Calculated properties

DFT-r2SCAN gives InAg4Li4 in I4/mmm a volume of 16.9 Å³ per atom.
DFT-r2SCAN gives CdAg2La in Fm-3m a volume of 23.4 Å³ per atom.
In experiments on CdBaSbF (P4/nmm), the volume is 25.53 Å³/atom (200 K, diffraction). r2SCAN+rVV10 gives CdBaSbF in P4/nmm a volume of 25.5 Å³ per atom.
DFT-r2SCAN gives LaMg6Ag4 in P-6m2 a volume of 21.5 Å³ per atom.